DFT results

We ran GGA-PBEsol on AuInO2 (R-3m, rhombohedral) and found that its volume per atom is 14.6 A^3/atom. When RbCa2Cl5 (Immm) (at 1.5 GPa) is calculated with ωB97X, the calculated direct band gap is 11.28 eV. We ran HSE on Si3GeS4Se4 (P1) and found that its volume per atom is 25.2 A^3/atom. When BeSnPAs (I212121, orthorhombic) is calculated with DD-r²SCANH, the calculated energy gap is 1.36 eV. When NaLiAg2HfS4 (P-42m, tetragonal) (+1% isotropic strain within the (001) plane) is calculated with rev-vdW-DF2, the calculated direct band gap is 2.324 eV. We ran LDA on In4PBiSb2 (R3m, rhombohedral) and found that its ΔH_f is -0.06 eV/atom. We ran SevenNet-0 (machine-learned potential) on Ba2ScAsS6 (Fm-3m, cubic) and found that its B_0 is 60 GPa. When Rb2LuAgCl6 (Fm-3m, cubic) is calculated with HSE06+BSE (remark: doubtful), the binding energy E_bind of the lowest momentum-direct exciton is 1.891 eV and the index of refraction n at a wavelength of 589 nm accounting for electron-hole attraction is 1.819. We ran PBEsol+D3 on In3Al3P5Sb (Cm, monoclinic) and found that its harmonic mean of the directional hole effective masses is 0.268 m₀. When ScInAlN3 (P3m1, trigonal) is calculated with LDA, the calculated energy gap is 1.61 eV. We ran r²SCAN on TiSi3C4 (Pmm2, orthorhombic) (+1% isotropic strain within the (001) plane) and found that its a-axis lattice constant is 3.157 Å, its b is 6.384 Å, its lattice parameter c is 4.421 Å, its ρ is 3.357 g cm⁻³, its mean nearest-neighbour distance is 1.910 Å and its minimum distance from Ti to its nearest neighbors is 2.014 Å. When ordered Sn0.2Ge0.4Si0.4 (Imm2, orthorhombic) is calculated with PET-MAD-S 1.6 (machine-learned potential), the elastic Debye temperature θ_D is 335.9 K. We ran HSE on ordered Ge0.375Sn0.625 (P-43m, cubic) and found that its density of states within about 0.2 eV of the Fermi energy is 0.013 states/eV per atom. When Pb3S2Br2 (C2/m, monoclinic) is calculated with r²SCAN, the ΔH_f is -0.90 eV/atom. When MgZnGe (F-43m, cubic) is calculated with AM05, the ΔH_f is -0.05 eV/atom. We ran LDA on GaAl3As2Sb2 (Cm) and found that its harmonic mean of the directional hole effective masses is 0.165 m₀. When CaV2O6 (C2/m, monoclinic) (ε_[001] = -0.5%, uniaxial) is calculated with GGA-PBEsol, the lowest optical phonon frequency at Γ (imaginary shown as negative) is 95.45 cm-1, the relative permittivity ε_r (electronic contribution, averaged over directions) is 3.864 and the polarization-averaged long-wavelength refractive index is 1.966. When Ba2Nb2O7 (C2/m) is calculated with r²SCAN, the lowest optical phonon frequency at Γ (imaginary shown as negative) is 56.26 cm-1, the average lattice thermal conductivity at room temperature is 1.892 W/(m·K) and the orientation-averaged phonon thermal conductivity at room temperature for isotopically pure material is 1.893 W/(m·K). When SnVS3Se (P3m1, trigonal) is calculated with rVV10, the magnetization M is 0.09 μ_B/atom. When RbCs4AuP2 (R-3m, rhombohedral) is calculated with PET-MAD-S 1.6+D3(BJ) (machine-learned potential), the Hill-averaged shear modulus G_H is 5.25 GPa, the Young's modulus (Voigt–Reuss–Hill average) is 14.26 GPa, the elastic constant C11 is 32.43 GPa, the elastic constant C12 is 15.94 GPa, the elastic constant C13 is 2.86 GPa and the elastic constant C33 is 43.03 GPa. We ran LDA on In4RhCu (I422, tetragonal) and found that its density of states within about 0.2 eV of the Fermi energy is 0.411 states/eV per atom. We ran GGA-PBEsol on L12 Ni3Sn (+3% isotropic strain within the (001) plane) and found that its volume per atom is 12.8 A^3/atom. As measured, unstrained Ni3Sn (Pm-3m) has a volume of 13.03 Å³/atom (diffraction). When WNbC2 (P31m, trigonal) is calculated with HSE, the volume per atom is 11.5 A^3/atom. We ran r²SCAN+D3(BJ) on AlS (P63/mmc) (at 3 GPa) (remark: without LO-TO splitting) and found that its highest-frequency Γ mode without LO–TO splitting is 523 cm-1. When Zr2Zn3Ga (Pmm2, orthorhombic) is calculated with MACE-MPA-0 (machine-learned potential), the Hill-averaged shear modulus G_H is 69.83 GPa, the Young's modulus (Voigt–Reuss–Hill average) is 169.0 GPa, the Poisson's ratio (Voigt–Reuss–Hill average) is 0.210, the isotropic aggregate V_P is 5.166 km s⁻¹, the S-wave velocity of the polycrystalline material is 3.130 km s⁻¹ and the elastic Debye temperature θ_D is 397.4 K. When LiFe2IO6 (R3, rhombohedral) is calculated with PBEsol+SOC, the maximum spin magnetic moment on a single atom is 3.626 μ_B and the max. abs. orbital moment on a single atom is 0.026 μ_B. When CSe2 (R-3c) is calculated with B3LYP, the calculated direct band gap is 3.481 eV. We ran r²SCAN on BaBiO2Br (I4mm, tetragonal) (at the lattice parameters of BaBiO2I) (remark: without LO-TO splitting) and found that its highest-frequency Γ mode without LO–TO splitting is 402 cm-1. We ran HISS on HfPdCuGa (F-43m, cubic) and found that its density of states within about 0.2 eV of the Fermi energy is 0.234 states/eV per atom and its ⟨v_F⟩ is 6.663 10⁵ m/s. When TlAlPAs (R3m, rhombohedral) is calculated with r²SCAN+D3(BJ)-ATM, the calculated energy gap is 0.42 eV. We ran r²SCAN on Zn3Se2Te (Pmm2, orthorhombic) (remark: doubtful) and found that its average lattice thermal conductivity at room temperature is 11.22 W/(m·K) and its orientation-averaged phonon thermal conductivity at room temperature for isotopically pure material is 11.65 W/(m·K). When Na2CuSbS4 (I-42m, tetragonal) is calculated with GGA-PBEsol, the Hill-averaged shear modulus G_H is 5.68 GPa, the Young's modulus (Voigt–Reuss–Hill average) is 16.27 GPa, the elastic constant C11 is 47.40 GPa, the elastic constant C12 is 39.86 GPa and the elastic constant C13 is 29.91 GPa.